Computed values

| Compound | Space group | System | experimental value | Functional | Remark | Result |
|---|---|---|---|---|---|---|
| BaPtSnSi₂ | I4mm | - | - | mBEEF | - | E_form -0.6 eV per atom |
| gray Se | - | - | a = 4.366, c = 4.959 Å (grey hexagonal), density = 4.79 g/cm³ (hexagonal (metallic)) | r2SCAN+D3(BJ) | - | unit cell dimension c 5.021 Å; density ρ 4.854 g/cm³; mean NN distance 2.383 Å; smallest first-neighbour distance of selenium 2.383 Å; first-shell Se bond distance (max.) 2.383 Å |
| AlSiTe | R3̄m | - | - | rev-vdW-DF2 | - | C13 10.05 GPa; C33 39.79 GPa; C44 12.04 GPa; ν (Hill average) 0.227 |
| L12 Pt3In | Pm-3m | +1.2% uniaxial strain along [001] | - | r2SCAN+SOC | - | DOS near E_F (about ±0.2 eV) 0.697 states/eV per atom; ⟨v_F⟩ 3.569 10⁵ m/s; ΔE vs. the undeformed cell 1.136 meV atom⁻¹; uniaxial stress (tension positive) 1.858 GPa |
| NbRuCo₂ | P4/mmm | in the unit cell of VRuCo₂ | - | HSE12s | - | DOS near E_F (about ±0.2 eV) 0.291 states/eV per atom; degree of spin polarisation around E_F -47.99 %; maximum spin magnetic moment on a single atom 1.818 μB |
| CrIr₅ | Cmmm | - | - | LDA | - | DOS near E_F (about ±0.2 eV) 0.851 states/eV per atom; degree of spin polarisation around E_F 15.85 %; maximum spin magnetic moment on a single atom 1.037 μB |
| Ba₂BiSbO₆ | C2/m | uniaxial [100] strain of +2% | - | TASK | - | calculated energy gap 2.7 eV |
| Ir5Pt3 | P4/mmm | at 7.5 GPa | - | r2SCAN+SOC | - | DOS near E_F (about ±0.2 eV) 1.198 states/eV per atom |
| InAlPSb | Pmm2 | (001) in-plane biaxial strain of -3% | - | GLLB-SC | - | calculated energy gap 0.5 eV |
| Al₂B₃N₄P | Imm2 | - | - | TASK | doubtful | electron band mass 0.36 m_e |
| Al4NP2As | Pm | - | - | r²SCAN | - | density ρ 2.986 g/cm³; mean NN distance 2.154 Å; a 6.042 Å; b lattice parameter 3.692 Å; unit cell dimension c 6.453 Å; cell angle beta (conventional cell) 90.34 ° |
| CdBe4S2Se3 | R3m | - | - | HSE06 | - | calculated E_g^dir 3.316 eV |
| BaPbCdO₂Cl₂ | Cm | - | - | r²SCAN | - | static dielectric constant 13 |
| LaYSnSe | R3m | - | - | GGA-PBEsol | without LO-TO splitting | highest Γ-point phonon frequency 174 cm^-1 |
| ordered Sn₀.₂Si₀.₈ | I4̄m2 | - | - | GGA-PBEsol | without LO-TO splitting | highest Γ-point phonon frequency 468 cm^-1 |
| LuScAs₂O₈ | I4̄m2 | - | - | TASK | - | calculated E_g^dir 5.680 eV |
| ordered Sn₀.₇₅Ge₀.₂₅Se | Pm | uniaxial [010] strain of -1.5% | - | r2SCAN+rVV10 | - | ΔE vs. the undeformed cell 0.952 meV atom⁻¹; uniaxial stress (tension positive) -0.768 GPa |
| ordered Ga₀.₇₅Al₀.₂₅As | Cm | - | Ga0.75Al0.25As (alloy, F-43m): band gap = 1.81 eV (film, 300 K, direct, reflectivity) | LDA | - | calculated E_g^dir 0.404 eV |
| TiPdAu | I4mm | (110) in-plane biaxial strain of -0.5% | - | r²SCAN | - | frequency of the lowest Γ-point optical mode (negative values denote imaginary frequencies) 129.8 cm^-1 |
| Sn₂TeSe₅S | Cm | - | - | SCAN | - | electron band mass 0.43 m_e |
| Si₃C₂ | Cm | (001) in-plane biaxial strain of -0.8% | - | PET-OMAD-S (machine-learned potential) | - | atomic volume 12 A^3/atom |
| La3CuN | P4/mmm | - | - | PET-OMat-S (machine-learned potential) | - | atomic volume 24 A^3/atom |
| calcite (CaCO₃) | - | - | volume = 12.27 Å³/atom (diffraction) | GGA-PBEsol | - | atomic volume 12 A^3/atom |
| TiTaAl₆ | P4/mmm | - | - | GGA-PBEsol | - | atomic volume 16 A^3/atom |